Simulation summary

According to r2SCAN, a slab cut parallel to the (10$\bar{1}$0) plane of KSnAs (≈7 Å thick, As → Sb substitution at the outermost As sites) has an electron affinity of 3.01 eV. At the PW91 level, a (0 0 1) slab of CrB-type VB (5.9 Å slab) (remark: doubtful: it includes the strain energy of another functional's geometry) shows a γ$_{surf}$ of 3.83 J/m^2. At the PBE level, a neutral indium-site vacancy (3-fold site) in In$_{2}$CTe in R3m, No. 160 (biaxial ε$_{∥}$ = -1%, (0001) plane in the ordered lattice's basis, cell size 28 atoms) shows a mean radial displacement of the defect's first coordination shell (positive outward) of 0.505 Å and a largest atomic shift in the host crystal of 0.506 Å. According to r2SCAN+D3(BJ)-ATM, Hf$_{5}$NbCN$_{5}$ in P3m1, No. 156 has an electronic DOS in a window of about ±0.4 eV centered on the Fermi energy of 0.287 states/eV per atom. At the LDA level, a sheet of HfSSe in P3m1 (1 layer) (remark: doubtful: it includes the strain energy of another functional's geometry) shows an E$_{f}$ of -1.45 eV/atom. In experiments on SiC (F-43m), the formation enthalpy is -65 kJ/mol (β, 298.15 K). According to WC, zinc-blende SiC (remark: doubtful: it includes the strain energy of another functional's geometry) has an E$_{f}$ of -0.27 eV/atom. In experiments on ZnS (F-43m), the electronic permittivity is 5.13. According to PBEsol, zinc-blende ZnS in F-43m has a ⟨ε$_{∞}$⟩ of 6.068. At the PBEsol level, a tantalum-on-zirconium substitution in cubic Cs$_{2}$ZrI$_{6}$ (on 1 of 4 sublattice sites) shows a total magnetic moment per cell of 1.001 Bohr magnetons and a maximum atom-resolved spin moment of 0.616 Bohr magnetons. At the HSE06 level, ordered W$_{0.8}$Mo$_{0.2}$S$_{2}$ in Cm, No. 8 shows a computed maximum gap around the Fermi energy of 1.502 eV and a computed E$_{LUMO}$ − E$_{HOMO}$ of 1.502 eV. According to GFN1-xTB (tight binding), SiC$_{7}$ in P$\bar{4}$3m, No. 215 has a modulus of rigidity (Hill average) of 282.6 GPa, a polycrystalline Young's modulus (Hill) of 683.9 GPa, an alloy formation energy referenced to the Fd$\bar{3}$m phases of carbon and silicon of 593.9 meV atom⁻¹, a Voigt-Reuss-Hill Poisson ratio ν$_{VRH}$ of 0.210, a Vickers hardness (empirical model) of 42.67 GPa and an aggregate compressional wave velocity V$_{P}$ of 15.17 km/s. According to PBEsol, PtNiGeSi in Pmn2$_{1}$, No. 31 has a length of lattice vector a of 3.496 Å, a b lattice parameter of 5.514 Å, a cell parameter along the c axis of 5.843 Å, a volumetric mass density of 10.45 g/cm^3, an average nearest-neighbor distance of 2.397 Å and a shortest interatomic distance d$_{min}$ of 2.368 Å. According to HSE06@PBE, the (010) surface of SrCa3O4 in C2/m (3.4 Å film) has a computed direct gap E$_{g}$,dir of 3.576 eV. According to PBE, ordered Al$_{1.5}$Ga$_{0.5}$SbBi in C2, No. 5 has an E$_{f}$ of -0.05 eV/atom. At the PBE0@PBE level, the (001) surface of YNbO4 in P2/c (5.3 Å film) shows an electron affinity of 2.15 eV. According to PBEsol, a free-standing 2D crystal of ordered Hf$_{0.5}$Zr$_{0.5}$Se$_{1.25}$S$_{0.75}$ has an electron affinity of 5.19 eV. According to LAK, a (0 1 0) slab of ordered Ta$_{0.5}$Nb$_{0.5}$As in Imm2, No. 44 (3.4 Å slab) has an electron affinity of 4.86 eV.